monoclinic ordered Hf0.25Zr0.25Ti0.5O2 in Pm, monoclinic by r2SCAN meta-GGA -> volume 18 Å³ per atom
orthorhombic ordered MgS0.75Te0.25 in Amm2, orthorhombic by MACE-MPA-0 (machine-learned potential) -> volume 26 Å³ per atom
monoclinic VTiTa2B4 in P2/m, monoclinic by PET-OMat-S (machine-learned potential) -> volume 11 Å³ per atom
triclinic ordered YSc0.5Al2.5N4 in P1, triclinic by DFT-LDA -> volume 10 Å³ per atom
Hg5Se4Te in I-4m2 by PBEsol+D3 -> volume 30 Å³ per atom
In2Al3P2As3 in R3m by SevenNet-l3i5 (machine-learned potential) -> volume 25 Å³ per atom
cubic Au in Im-3m, cubic by PET-MAD-S 1.6 (machine-learned potential) -> volume 18 Å³ per atom [observed: Au (Fm-3m): volume = 16.96 Å³/atom (diffraction)]
rhombohedral Ni3Co6V2Ta in R-3m, rhombohedral by SevenNet-0 (machine-learned potential) -> volume 11 Å³ per atom
triclinic Co3Rh2Ir in P1, triclinic by r2SCAN meta-GGA -> volume 13 Å³ per atom
trigonal Sn3Si5GeC9 in P31m, trigonal by GGA-PBEsol -> volume 12 Å³ per atom
body-centered tetragonal In by DFT-LDA -> volume 25 Å³ per atom [observed: volume = 25.49 Å³/atom (diffraction)]
monoclinic Sn2TiSiO8 in C2/m, monoclinic by optB88-vdW -> volume 11 Å³ per atom
cubic ordered Cd0.25Hg0.75Te in P-43m, cubic by PBEsol+D3(BJ) -> volume 33 Å³ per atom
rhombohedral CdPbTe2 in R3m, rhombohedral by DFT-LDA -> volume 35 Å³ per atom
anatase HfO2 by GGA-PBEsol -> volume 14 Å³ per atom [observed: HfO2 (P21/c): volume = 11.53 Å³/atom (diffraction)]
triclinic TlCsO in P-1, triclinic by vdW-DF2 -> volume 32 Å³ per atom
trigonal WSeTe in P-3m1, trigonal by r²SCAN+D3(BJ) -> volume 23 Å³ per atom
Nb2CN in P4/mmm by GGA-PBE -> volume 11 Å³ per atom
hexagonal WSi2 by r2SCAN meta-GGA -> volume 13 Å³ per atom [observed: WSi2 (I4/mmm): volume = 13.48 Å³/atom (diffraction)]
orthorhombic ordered Hf0.2Ti0.8N in Immm, orthorhombic by GGA-PBE -> volume 10 Å³ per atom
perovskite ScGdO3 by SevenNet-l3i5 (machine-learned potential) -> volume 13 Å³ per atom [observed: volume = 12.47 Å³/atom (diffraction)]
K2NiF4-type CdRb2Cl4 by MS2 -> volume 32 Å³ per atom
η2-CuAl in C2/m, monoclinic by PET-OMAD-S (machine-learned potential) -> volume 14 Å³ per atom [observed: volume = 14.03 Å³/atom (diffraction)]
rock-salt PbSe in Fm-3m by GGA-PBE -> volume 30 Å³ per atom [observed: volume = 28.67 Å³/atom (298 K, diffraction)]